{"formula": "SmPt2Zn2", "sg": "P4/mmm", "xc": "MACE-MPA-0 (machine-learned potential)", "formation energy [eV per atom]": -0.8}
{"formula": "TiAu3", "sg": "Pm-3m", "xc": "HISS", "net magnetic moment [μB per atom]": 0.6}
{"formula": "Sc5Ag4Al", "sg": "P4/mmm", "xc": "MACE-MPA-0 (machine-learned potential)", "bulk modulus [GPa]": 70}
{"formula": "Zr3Ru", "sg": "Pm-3n", "xc": "PET-MAD-S 1.6 (machine-learned potential)", "formation energy [eV per atom]": -0.2}
{"formula": "FeS2I", "sg": "C2/m", "case": "(001) in-plane biaxial strain of +3%", "xc": "r2SCAN meta-GGA", "net magnetic moment [μB per atom]": 0.0}
{"formula": "AlGa3O6", "sg": "R3", "xc": "CHGNet 0.3.0 (machine-learned potential)", "volume [Å³ per atom]": 10}
{"formula": "K2GeCl6", "sg": "I4/m", "xc": "DFT (PBEsol)", "remark": "without LO-TO splitting", "highest zone-center phonon frequency [cm⁻¹]": 312}
{"formula": "Ti2C", "sg": "P-3m1", "xc": "HSEsol", "volume [Å³ per atom]": 13}
{"formula": "TaMoFe4", "sg": "P-3m1", "case": "(0001) in-plane biaxial strain of -1.2%", "xc": "DFT (PBEsol)", "remark": "doubtful", "lattice constant a [Å]": 4.600, "lattice constant c [Å]": 7.766, "density [g/cm³]": 11.67, "mean distance to the nearest neighbour [Å]": 2.419, "shortest distance from Mo to its first shell of neighbours [Å]": 2.701, "longest distance from Mo to its first shell of neighbours [Å]": 2.833}
{"formula": "MgVO3", "sg": "Cmcm", "case": "(010) in-plane biaxial strain of -2%", "xc": "r2SCAN meta-GGA", "volume [Å³ per atom]": 14, "observed": "unstrained MgVO3 (Cmmm): volume 13.88 Å³/atom (diffraction)"}
{"formula": "LaYMn2CSi2", "sg": "Cm", "xc": "RPA@r²SCAN", "formation energy [eV per atom]": -0.6}
{"formula": "LuAsO4", "sg": "P4/nbm", "xc": "SevenNet-l3i5 (machine-learned potential)", "volume [Å³ per atom]": 11, "observed": "LuAsO4 (I41/amd): volume 12.53 Å³/atom (diffraction)"}
{"formula": "Cd3ZnSSe3", "sg": "P3m1", "case": "-0.75% [1-100] uniaxial strain", "xc": "Stillinger-Weber (force field)", "volume [Å³ per atom]": 25}
{"formula": "CsYMnCl6", "sg": "P312", "xc": "PBEsol+DMFT", "largest lasting moment of a d shell in the paramagnet [μB]": 4.878, "largest instantaneous moment of a d shell [μB]": 4.890}
{"formula": "VCu3", "sg": "P6_3/mmc", "xc": "DFT-LDA", "density of states within about 0.2 eV of the Fermi level [states/eV per atom]": 0.929, "largest spin moment on one atom [μB]": 1.806}
{"formula": "SnSe", "sg": "I4/m", "case": "under 1 GPa", "xc": "r2SCAN meta-GGA", "calculated smallest direct gap [eV]": 1.427, "observed": "SnSe (orthorhombic layered Pmcn, Pnma) at ambient pressure: smallest direct gap 1.05 eV (300 K, polarised white-light reflection/transmission)"}